Compound; Space group; Theory; Heat of formation [eV/atom]; experiment
Cs2SiSe2S; C2/m, no. 12; r2SCAN+rVV10; -1.2; -
CuC2NH5I; P-1, no. 2; HSE06+D3; -0.2; -
HfMo2O8; P-3m1; r2SCAN+rVV10; -2.6; -
MgSn(BO3)2; R-3; r2SCAN; -2.5; -
Sc5Ag4Si6; Immm; r2SCAN; -0.5; -
Hf4CN; I41md; r2SCAN+rVV10; -1.1; -
Li4Sn5O12; C2/c, no. 15; r2SCAN+U; -2.0; -
stronalsite (Na2SrAl4Si4O16); -; r2SCAN; -3.1; -
Hg2TeS; R3m, no. 160; r2SCAN+rVV10; -0.1; -
NaNbN2; R-3m; r2SCAN; -1.0; -
Heusler Co2FeSi; -; r2SCAN; -0.4; formation enthalpy = -154 kJ/mol (powder, 298 K, high-temperature direct synthesis calorimetry)
Sc6SbSe4; Cmcm, no. 63; PBEsol; -1.4; -
LiTl(CN)4; P-43m, no. 215; HSE06; 0.4; -
MgMoF6; R-3; r2SCAN; -3.2; -
BaTi2O5; Pnma, no. 62; r2SCANh; -3.4; -
Sc2TaB6; P6/mmm, no. 191; r2SCAN; -0.9; -
RbSbBrF3; P-1; r2SCAN+rVV10; -2.4; -
Ti2Ta3Mo4; I4/mmm; r2SCAN; -0.1; -
ThSbSe; P4/nmm; r2SCAN+rVV10; -1.5; -
BiInTe; Pnma; r2SCAN+rVV10; -0.3; -
Mn2PdS4; Fd-3m, no. 227; r2SCAN; -0.7; -
Rh2TeO6; P4_2/mnm, no. 136; r2SCAN; -1.0; -
Zr2SeS2; C2/m, no. 12; r2SCAN; -1.8; -
LiBa2Al(CN2)4; P2_12_12_1, no. 19; r2SCAN+rVV10; -0.9; -
VFe4Co; P3m1, no. 156; r2SCAN; -0.1; -
RbAlP; C2/m, no. 12; r2SCAN; -0.6; -
Cd2SiO4; R-3, no. 148; HSE06; -1.9; -
Pt2Te3; R-3m; LDA; -0.4; -
Na2ZnSiO4; Pc, no. 7; HSE06; -2.2; -
PrNdSb2; R-3m, no. 166; rev-vdW-DF2; -1.2; -
As16S17; P1, no. 1; r2SCAN+rVV10; -0.1; -
ZrTeS; P-3m1, no. 164; rev-vdW-DF2; -1.2; -